Simulation summary

- CTe2 in Pa-3, at 6 GPa: PET-OMat-S+D3(BJ) (machine-learned potential) (remark: without LO-TO splitting) highest zone-center phonon 1017 cm-1
- L12 MnPt3 in Pm-3m, #221, (110) biaxial strain, ε_∥ = +1.6%, ε_⊥ = 0: r²SCAN (remark: without LO-TO splitting) highest zone-center phonon 196 cm-1
- NbWSi2C4 in P3m1: HSE06 (remark: without LO-TO splitting) highest zone-center phonon 839 cm-1
- W2IrCo in P4/mmm: HSE06 (remark: without LO-TO splitting) highest zone-center phonon 266 cm-1
- KYSSe in R3m: HSE06 (remark: without LO-TO splitting) highest zone-center phonon 259 cm-1
- Ta3Nb2W in Cmmm, #65: PBEsol (remark: without LO-TO splitting) highest zone-center phonon 210 cm-1
- Te in P3121, +1% uniaxial strain along [0001], other dimensions held: PBEsol (remark: doubtful: it relaxed to a cell whose proportions differ from the given one's by over 8%; without LO-TO splitting) highest zone-center phonon 124 cm-1 [experiment: unstrained Te (P3121): highest zone-centre phonon = 141.2 cm⁻¹ (powder, Raman)]
- Al2Se5 in C2/m, #12: SevenNet-0+D3(BJ) (machine-learned potential) (remark: without LO-TO splitting) highest zone-center phonon 400 cm-1